Formula  Space group  System  observed  Functional  Remark  Result
monoclinic TaWS3Te  Cm  -  -  HSE06+D3(BJ)  -  density of states within about 0.2 eV of the Fermi energy 0.379 states/eV per atom
tetragonal Pd5SnTe2  I4/mmm  -  -  rev-vdW-DF2  -  density of states within about 0.2 eV of the Fermi energy 0.369 states/eV per atom
BaCa2Au2  I4/mmm  -  -  r2SCAN  -  density of states within about 0.2 eV of the Fermi energy 0.591 states/eV per atom
orthorhombic IrB2  Pmmn  (100) slab, 7.8 Å thick film  -  HSE12s  -  density of states within about 0.2 eV of the Fermi energy 0.167 states/eV per atom
hexagonal SrLa2Cu6  P6/mmm  (10-10) slab, 12.8 Å thick film  -  BEEF-vdW  -  density of states within about 0.2 eV of the Fermi energy 0.782 states/eV per atom
orthorhombic TaWMo2  Imm2  -  -  r2SCAN+SOC  -  density of states within about 0.2 eV of the Fermi energy 0.409 states/eV per atom; average electron speed at the Fermi level 7.368 10⁵ m/s
NbWMo2  F-43m  (110) surface, 6.7 Å film  -  HSE06  -  density of states within about 0.2 eV of the Fermi energy 0.872 states/eV per atom
tetragonal CeAgAs2  P4/nmm  -  CeAgAs2 (orthorhombic HfCuSi2 derivative, Pbcm): ordered moment = 1 μB (powder, for Ce, neutron diffraction)  optPBE-vdW  -  density of states within about 0.2 eV of the Fermi energy 1.688 states/eV per atom; spin polarisation near the Fermi level 67.78 %; largest local magnetic moment (spin contribution) 0.366 μ_B
tetragonal Nb5WMn4  P4/mmm  (110) slab, 8.7 Å thick film  -  r2SCAN+rVV10  -  density of states within about 0.2 eV of the Fermi energy 0.757 states/eV per atom; spin polarisation near the Fermi level -9.42 %; largest local magnetic moment (spin contribution) 3.252 μ_B
tetragonal Ti4TaN4  I4/m  (100) slab, 13.3 Å thick film  -  WC  -  density of states within about 0.2 eV of the Fermi energy 0.497 states/eV per atom
Pd2Cu3Ga8  Cmmm  (010) surface, 12.3 Å film  -  optPBE-vdW  doubtful  density of states within about 0.2 eV of the Fermi energy 0.284 states/eV per atom
tetragonal PdGaAl  I4mm  (100) slab, 8.3 Å thick film  -  r2SCAN+D3(BJ)-ATM  -  density of states within about 0.2 eV of the Fermi energy 0.261 states/eV per atom
orthorhombic Ti2AlO5  Cmcm  (001) slab, 4.8 Å thick film  -  LDA  -  density of states within about 0.2 eV of the Fermi energy 0.624 states/eV per atom
orthorhombic ScGeSe3  Cmc21  2D form, 1 ML  -  HSE06  -  density of states within about 0.2 eV of the Fermi energy 0.187 states/eV per atom
monoclinic IrRh2Co4  C2/m  (100) slab, 8.5 Å thick film  -  HSE06  -  density of states within about 0.2 eV of the Fermi energy 0.374 states/eV per atom; spin polarisation near the Fermi level -30.35 %; largest local magnetic moment (spin contribution) 2.355 μ_B
PdNi4  -  thin (110)-oriented layer, approximately 8 Å thick, {210} in cubic notation  -  PBEsol  -  density of states within about 0.2 eV of the Fermi energy 1.746 states/eV per atom; spin polarisation near the Fermi level -78.25 %; largest local magnetic moment (spin contribution) 0.806 μ_B